crystal  space group  system  theory  remark  result  measured
WS2  P63/mmc  P substituting for S, 1 in 16  PBE  -  computed widest gap near the Fermi level 0.596 eV; computed gap between filled and empty levels 0.000 eV  undoped WS2 (2H, P63/mmc): band gap = 1.35 eV
Ge$_{2}$Si$_{3}$  No. 160  neutral Si antisite on the Ge site (SiGe) (site 1 of 4), 40-site supercell  HSE06@PBE  doubtful: the k-points may have missed a band edge, or a crossing of bands  computed widest gap near the Fermi level 1.169 eV; computed gap between filled and empty levels 1.169 eV  -
HfSnO$_{4}$  No. 8  neutral vacancy on the Sn sublattice (VSn) (site 2 of 2), 36-site supercell  HSE06@PBE  -  computed widest gap near the Fermi level 2.268 eV; computed gap between filled and empty levels 1.113 eV; net spin moment of the cell 2 μB; largest spin moment on one atom 0.366 μB  -
SnF$_{4}$ (tin tetrafluoride)  No. 139  substitutional In impurity at the Sn site (InSn), 1 of 5 replaced  r2SCAN+D3(BJ)  -  computed widest gap near the Fermi level 4.261 eV; computed gap between filled and empty levels 0.000 eV  -
Zr3N4  I41/amd  neutral Cu interstitial, 28-atom cell  r2SCAN  -  computed widest gap near the Fermi level 0.826 eV; computed gap between filled and empty levels 0.000 eV  undoped Zr3N4 (cubic Th3P4 type, I-43d): band gap = 1.6 eV (direct; spectroscopy combined with theory, soft X-ray spectroscopy)
wurtzite magnesium telluride  -  substitutional Ga impurity at the Mg site (GaMg), x_Ga = 5.56%  PBE0  -  computed widest gap near the Fermi level 1.793 eV; computed gap between filled and empty levels 1.114 eV; net spin moment of the cell 1 μB; largest spin moment on one atom 0.235 μB  undoped MgTe (β, wurtzite, P63mc): band gap = 3.49 eV (direct)
Zr2Co2BiSb  R3m  Pb substituting for Bi, 1 in 4  PBEsol  -  computed widest gap near the Fermi level 0.878 eV; computed gap between filled and empty levels 0.000 eV  -
T2-MgAl$_{2}$C$_{2}$  -  neutral C antisite on the Al site (CAl), 30-site supercell  PBEsol  doubtful: the moment doesn't fit the electron count, so bands are partly filled on this k-mesh  computed widest gap near the Fermi level 1.042 eV; computed gap between filled and empty levels 0.000 eV  -
ScAlN$_{2}$  No. 156  -  HSE06  -  computed widest gap near the Fermi level 4.555 eV; computed gap between filled and empty levels 4.555 eV  -
InGaAl2O6  R3  -  r2SCAN  -  computed widest gap near the Fermi level 3.799 eV; computed gap between filled and empty levels 3.799 eV  -
GeSiC$_{2}$  No. 156  -  GFN1-xTB (tight binding)  -  computed widest gap near the Fermi level 2.862 eV; computed gap between filled and empty levels 2.862 eV  -
MgCo2S4  Fd-3m  -  LDA  -  computed widest gap near the Fermi level 0.586 eV; computed gap between filled and empty levels 0.586 eV  -
WMoS$_{3}$Se  No. 156  -  HSE06@PBE  -  computed widest gap near the Fermi level 1.158 eV; computed gap between filled and empty levels 1.158 eV  -
Cd3ZnS4  P-43m  -  HSE06@PBE  -  computed widest gap near the Fermi level 2.206 eV; computed gap between filled and empty levels 2.206 eV  -
In$_{2}$Ga$_{3}$PAs$_{4}$  No. 8  -  HSE06  -  computed widest gap near the Fermi level 0.796 eV; computed gap between filled and empty levels 0.796 eV  -
YNbO$_{4}$ (yttrium orthoniobate)  No. 13  -  HSE06@PBE  -  computed widest gap near the Fermi level 5.404 eV; computed gap between filled and empty levels 5.404 eV  YNbO4 (C2/c): band gap = 4.4 eV (transmittance)
21R-carborundum  -  -  PBE+D4  -  computed widest gap near the Fermi level 1.923 eV; computed gap between filled and empty levels 1.923 eV  band gap = 2.86 eV (21R, exciton energy gap, at 4.2 or 6 K)
LaYP$_{2}$O$_{8}$  No. 119  -  PBEsol  -  computed widest gap near the Fermi level 5.549 eV; computed gap between filled and empty levels 5.549 eV  -
HfZrN2Cl2  R3m  neutral Zr interstitial, 24-atom cell  PBE+D3(BJ)  doubtful: the moment doesn't fit the electron count, so bands are partly filled on this k-mesh  computed widest gap near the Fermi level 1.691 eV; computed gap between filled and empty levels 0.000 eV  -
GeSi5N8  R-3m  neutral N vacancy (next to 4 Si), 28-atom cell  AM05  -  computed widest gap near the Fermi level 1.329 eV; computed gap between filled and empty levels 0.000 eV  -
Ga$_{4}$As$_{3}$P  No. 215  -  TASK  -  computed widest gap near the Fermi level 2.001 eV; computed gap between filled and empty levels 2.001 eV  Ga4As3P (alloy, F-43m): band gap = 1.72 eV (film, photoluminescence)
SnSiO$_{4}$  No. 113  -  PBEsol+D3  -  computed widest gap near the Fermi level 1.808 eV; computed gap between filled and empty levels 1.808 eV  -
AgAuY$_{2}$O$_{4}$  No. 187  substitutional Sn impurity at the Y site (SnY), 1 of 8 replaced  PBEsol  -  computed widest gap near the Fermi level 0.808 eV; computed gap between filled and empty levels 0.000 eV  -
Rb$_{2}$PbCl$_{6}$ (rubidium hexachloroplumbate(IV))  No. 225  neutral vacancy on the Rb sublattice (VRb), 36-site supercell  r2SCAN  -  computed widest gap near the Fermi level 1.515 eV; computed gap between filled and empty levels 0.000 eV  -
Sb2SSeTe  -  neutral Te vacancy (6-fold site) in a sheet, 20 atoms per supercell  PBE0@PBE  -  computed widest gap near the Fermi level 1.390 eV; computed gap between filled and empty levels 1.390 eV  -
HfSnSe$_{4}$  No. 164  -  HSE06  -  computed widest gap near the Fermi level 1.125 eV; computed gap between filled and empty levels 1.125 eV  -
GeSi$_{2}$N$_{4}$  No. 6  neutral Si antisite on the Ge site (SiGe) (site 2 of 2), 28-site supercell  HSE06@PBE  -  computed widest gap near the Fermi level 4.995 eV; computed gap between filled and empty levels 4.995 eV  -
Si$_{12}$ON$_{15}$  No. 1  -  r2SCAN+D3(BJ)  -  computed widest gap near the Fermi level 1.960 eV; computed gap between filled and empty levels 1.305 eV  -
Pb$_{2}$STe  No. 166  substitutional Bi impurity at the Te site (BiTe), 1 of 7 replaced  HSE06  -  computed widest gap near the Fermi level 0.433 eV; computed gap between filled and empty levels 0.128 eV  -
Sn$_{2}$GeSi  No. 160  -  HSE06  -  computed widest gap near the Fermi level 0.683 eV; computed gap between filled and empty levels 0.683 eV  -
W$_{6}$PS$_{5}$Se$_{6}$  -  sheet, pair arrangement: intermediate  HSE06  doubtful: a hybrid seldom loses a moment, so this one has probably kept a false state from its start  computed widest gap near the Fermi level 1.590 eV; computed gap between filled and empty levels 0.377 eV; net spin moment of the cell 0.000 μB; largest spin moment on one atom 0.002 μB  -
KS  P-62m  -  PBEsol  -  computed widest gap near the Fermi level 1.336 eV; computed gap between filled and empty levels 1.336 eV  -